Calculated properties

Rb₄SSe (space group P4/mmm, No. 123) by r2SCAN+D3(BJ) → volume per atom 40.2 Å^3/atom
V₆Mo (space group C2/m, No. 12) by r²SCAN → volume per atom 13.6 Å^3/atom
Cr₆AlGe (space group Pm3̄, No. 200) by PBEsol → volume per atom 11.7 Å^3/atom
HfZn₃Ga₃ (space group R3̄m, No. 166) by OFR2 → volume per atom 17.3 Å^3/atom
BaCrS₃ (space group P6₃/mmc, No. 194) by PBEsol → volume per atom 20.6 Å^3/atom
PdAg (space group P-6m2) by EAM (force field) → volume per atom 15.8 Å^3/atom
Y6PbGe3Si4 (space group P1) by PET-OMAD-S (machine-learned potential) → volume per atom 21.5 Å^3/atom
CuIn₃ (space group P2₁/m, No. 11) by PET-MAD-S 1.6 (machine-learned potential) (remark: doubtful) → volume per atom 21.3 Å^3/atom
Ba₂TiSnO₆ (space group P4/mmm, No. 123) by r2SCAN+rVV10 → volume per atom 13.3 Å^3/atom
CsLiAg₂Br₄ (space group I222, No. 23) by r²SCAN (remark: doubtful: two programs disagree under PBEsol) → volume per atom 32.4 Å^3/atom
Pb4ZnSn3Se4Te4 (space group C2/m) by r²SCAN → volume per atom 30.2 Å^3/atom
Rh₅Ge₃ (space group Pbam, No. 55) by SevenNet-0 (machine-learned potential) → volume per atom 14.5 Å^3/atom
VPd (space group Pnma, No. 62) by MEAM (force field) → volume per atom 14.3 Å^3/atom
Ta5W4 (space group I4/mmm) by EAM (force field) → volume per atom 16.9 Å^3/atom
Mg₃SeTe₂ (space group Cm, No. 8) by PBEsol (remark: doubtful: it relaxed to a cell whose proportions differ from the given one's by over 8%) → volume per atom 30.8 Å^3/atom
MoPt₂ (space group C2/m, No. 12) by PBEsol → volume per atom 14.9 Å^3/atom [measured: MoPt2 (Immm): volume = 15.06 Å³/atom (diffraction)]
SiTe (space group P3̄m1, No. 164) by r2SCAN+rVV10 → volume per atom 25.7 Å^3/atom
Nb₅SeO (space group Cmmm, No. 65) by r2SCAN+D3(BJ) → volume per atom 17.6 Å^3/atom
ZrCu₂Si₂ (space group Fmmm, No. 69) by optPBE-vdW → volume per atom 14.7 Å^3/atom
Ta₂Se₃ (space group P2₁/m, No. 11) by PBEsol → volume per atom 19.4 Å^3/atom
ZnO (space group Pnma, No. 62) by r2SCAN+D3(BJ) → volume per atom 11.9 Å^3/atom [measured: ZnO (P63mc): volume = 11.90 Å³/atom (293 K, diffraction)]
Au₆Sn₂BiSb₃ (space group Amm2, No. 38) by HSE06 → volume per atom 23.7 Å^3/atom
Rb₃CrF₆ (space group Fm3̄m, No. 225) by PET-OMat-S (machine-learned potential) → volume per atom 19.5 Å^3/atom
Co₅RuGe₂Si (space group Amm2, No. 38) by optPBE-vdW → volume per atom 12.1 Å^3/atom
Fe (space group Fm3̄m, No. 225) by r²SCAN → volume per atom 9.9 Å^3/atom [measured: Fe (Im-3m): volume = 11.76 Å³/atom (298 K, diffraction)]
Np₂Pd₂In (space group P4/mbm, No. 127) by PET-OMat-S (machine-learned potential) (remark: not the ground state) → volume per atom 22.6 Å^3/atom
VFe₂S₄ (space group Cm, No. 8) by BLYP (remark: doubtful: a missing or small moment may come from starting with too little spin, or none) → volume per atom 15.2 Å^3/atom
MnCu₂Ni (space group P4/mmm, No. 123) by PBEsol → volume per atom 11.6 Å^3/atom
Nb₄VMn₅ (space group P4/mmm, No. 123) by r²SCAN → volume per atom 13.7 Å^3/atom
Al₂SiSe (space group I4̄2d, No. 122) by LDA → volume per atom 22.9 Å^3/atom
delta-Ni₂Al₃ (space group P3̄m1, No. 164) by PET-OMat-S (machine-learned potential) → volume per atom 13.8 Å^3/atom
Sr₄In₂Au₆Sn₇Ge (space group I4̄2m, No. 121) by HSE06 → volume per atom 25.4 Å^3/atom